DFT results

[r²SCAN+rVV10] RbCd4AsP2 (R-3m, no. 166): bulk modulus K = 45 GPa
[r²SCAN] TaWB2 (Amm2, no. 38): bulk modulus K = 330 GPa; vs measured: Ta0.5W0.5B (alloy, Cmcm): bulk modulus 337 GPa (radial X-ray diffraction in a diamond-anvil cell)
[r²SCAN] La2Rh3PdAs4 (P-4m2, no. 115): bulk modulus K = 134 GPa
[r²SCAN+rVV10] Sr2Sn2As2P (C2/m): bulk modulus K = 46 GPa
[r²SCAN+rVV10] La4BiPTe2 (P2/m, no. 10): bulk modulus K = 61 GPa
[r²SCAN] Mg6Rh2Ag (P-3m1): bulk modulus K = 77 GPa
[r²SCAN] titanite-type CaAlTaO5: bulk modulus K = 121 GPa
[r²SCAN] Mn2FeAuN (P4/mmm): bulk modulus K = 165 GPa
[r²SCAN] Cu3AuF8 (P-1, no. 2): bulk modulus K = 27 GPa
[r²SCAN] LaNi3PtB (P6/mmm, no. 191): bulk modulus K = 167 GPa
[r²SCAN] Gd4TiO4Se4 (C2/m, no. 12): bulk modulus K = 78 GPa
[r²SCAN] Sc8PtGa2 (C2/m, no. 12): bulk modulus K = 73 GPa
[r²SCAN] skutterudite LaRu4P12: bulk modulus K = 174 GPa; vs measured: bulk modulus 172 GPa (filled skutterudite)
[r²SCAN] Au5Si (P1, no. 1): bulk modulus K = 104 GPa
[r²SCAN] MoCrIr6 (P-6m2, no. 187): bulk modulus K = 336 GPa
[r²SCAN] orthorhombic CoSe2 (Pnnm): bulk modulus K = 100 GPa